Within GGA-PBEsol, Si is found to have an arithmetic mean of the Voigt and Reuss shear moduli of 61.59 GPa, a VRH-averaged elastic modulus E of 151.6 GPa, a C11 of 156.4 GPa, a C12 of 62.39 GPa and a C44 of 73.80 GPa. Measurements on it find a shear modulus of 63.7 GPa (diamond cubic, 300 K, square root of c44(c11-c12)/2 from single-crystal constants), a Young's modulus of 161 GPa (polycrystal, polysilicon), a C11 of 166 GPa (cubic, single crystal, 298 K), a C12 of 63.93 GPa (298 K) and a C44 of 79.6 GPa (cubic, single crystal, 298 K). ordered Ge₀.₁Si₀.₉ [Imm2, No. 44] was studied in PET-OMAD-S (machine-learned potential), where its arithmetic mean of the Voigt and Reuss shear moduli equals 49.57 GPa, its VRH-averaged elastic modulus E equals 124.6 GPa, its Poisson's ratio (Voigt–Reuss–Hill average) equals 0.257, its empirical Vickers hardness estimate equals 7.486 GPa, its longitudinal sound velocity v_l (polycrystalline) equals 7.541 km/s and its polycrystalline shear wave velocity equals 4.312 km/s. Within MACE-MPA-0 (machine-learned potential), Sr2ZrPbO6 [Fm-3m] is found to have an arithmetic mean of the Voigt and Reuss shear moduli of 65.93 GPa, a VRH-averaged elastic modulus E of 170.7 GPa, a C11 of 259.1 GPa, a C12 of 78.17 GPa, a C44 of 53.26 GPa and a Poisson's ratio (Voigt–Reuss–Hill average) of 0.294. In₂ScAlN₄ [I-4, No. 82] was studied in MACE-MPA-0 (machine-learned potential), where its arithmetic mean of the Voigt and Reuss shear moduli equals 52.55 GPa, its VRH-averaged elastic modulus E equals 138.4 GPa, its C11 equals 169.8 GPa, its C12 equals 106.4 GPa, its C13 equals 102.9 GPa and its C33 equals 170.4 GPa. Within r²SCAN, wurtzite ZnTe is found to have an arithmetic mean of the Voigt and Reuss shear moduli of 25.51 GPa, a VRH-averaged elastic modulus E of 65.39 GPa, a C11 of 86.43 GPa, a C12 of 36.13 GPa and a C13 of 25.09 GPa. In the lab, ZnTe (F-43m) shows a shear modulus of 23.4 GPa. In the lab, ZnTe (zincblende, F-43m) shows a Young's modulus of 64 GPa (isotropic polycrystal average). zincblende Sn₀.₅Ge₀.₅ was studied in PET-OMat-S (machine-learned potential), where its arithmetic mean of the Voigt and Reuss shear moduli equals 27.00 GPa, its VRH-averaged elastic modulus E equals 67.06 GPa and its ΔE relative to C2/m equals -103.6 meV/atom. Within r²SCAN, cubic GeTe [Fm-3m] is found to have an arithmetic mean of the Voigt and Reuss shear moduli of 46.04 GPa, a VRH-averaged elastic modulus E of 107.2 GPa, a C11 of 162.3 GPa, a C12 of -1.32 GPa and a C44 of 30.70 GPa. Measurements on GeTe (R3m) find a shear modulus of 20 GPa (resonant ultrasound spectroscopy at room temperature). Measurements on GeTe (rhombohedral, R3m) find a Young's modulus of 58.5 GPa (ceramic, 300 K, derived from ultrasonic sound velocities). BaSrTi₂O₆ [Fm-3m, No. 225] was studied in LDA, where its arithmetic mean of the Voigt and Reuss shear moduli equals 125.1 GPa, its VRH-averaged elastic modulus E equals 309.9 GPa, its C11 equals 362.2 GPa, its C12 equals 115.5 GPa and its C44 equals 126.3 GPa. NiAgPt2 [P4/mmm] was studied in EAM (force field), where its arithmetic mean of the Voigt and Reuss shear moduli equals 67.99 GPa, its VRH-averaged elastic modulus E equals 185.2 GPa, its C11 equals 275.7 GPa, its C12 equals 190.7 GPa, its C13 equals 196.4 GPa and its C33 equals 291.1 GPa. Ti₂TaWAl₈ [Imm2, No. 44] was studied in PET-OMat-S (machine-learned potential), where its arithmetic mean of the Voigt and Reuss shear moduli equals 68.86 GPa and its VRH-averaged elastic modulus E equals 173.9 GPa. Within SevenNet-0 (machine-learned potential), Mg2CdZn5O8 [R3m] is found to have an arithmetic mean of the Voigt and Reuss shear moduli of 34.64 GPa, a VRH-averaged elastic modulus E of 94.69 GPa, a C11 of 177.8 GPa, a C12 of 89.46 GPa, a C13 of 80.55 GPa and a C33 of 210.3 GPa. CdHgSeTe [P3m1, No. 156] was studied in MACE-MPA-0 (machine-learned potential), where its arithmetic mean of the Voigt and Reuss shear moduli equals 12.97 GPa, its VRH-averaged elastic modulus E equals 34.80 GPa, its C11 equals 55.38 GPa, its C12 equals 30.73 GPa, its C13 equals 23.79 GPa and its C33 equals 62.14 GPa. rock-salt InN [Fm-3m] was studied in GGA-PBE, where its arithmetic mean of the Voigt and Reuss shear moduli equals 95.23 GPa, its VRH-averaged elastic modulus E equals 238.2 GPa, its ΔE relative to the WZ phase equals 214.1 meV/atom, its Poisson's ratio (Voigt–Reuss–Hill average) equals 0.251, its longitudinal sound velocity v_l (polycrystalline) equals 5.910 km/s and its polycrystalline shear wave velocity equals 3.408 km/s. Ba₃Hf₂SnO₉ [P-3m1, No. 164] was studied in MACE-MPA-0 (machine-learned potential), where its arithmetic mean of the Voigt and Reuss shear moduli equals 91.27 GPa, its VRH-averaged elastic modulus E equals 227.5 GPa, its Poisson's ratio (Voigt–Reuss–Hill average) equals 0.246, its longitudinal sound velocity v_l (polycrystalline) equals 5.921 km/s, its polycrystalline shear wave velocity equals 3.435 km/s and its θ_D from elastic constants equals 462.6 K. Within GGA-PBEsol, K₂SrC₂O₆ [R-3m, No. 166] is found to have an arithmetic mean of the Voigt and Reuss shear moduli of 20.05 GPa, a VRH-averaged elastic modulus E of 52.60 GPa, a C11 of 98.37 GPa, a C12 of 36.32 GPa and a C13 of 29.17 GPa. TaCrN₂ [P-6, No. 174] was studied in SevenNet-0 (machine-learned potential), where its arithmetic mean of the Voigt and Reuss shear moduli equals 42.40 GPa, its VRH-averaged elastic modulus E equals 117.3 GPa, its C11 equals 215.5 GPa, its C12 equals 183.5 GPa, its C13 equals 91.26 GPa and its C33 equals 353.0 GPa.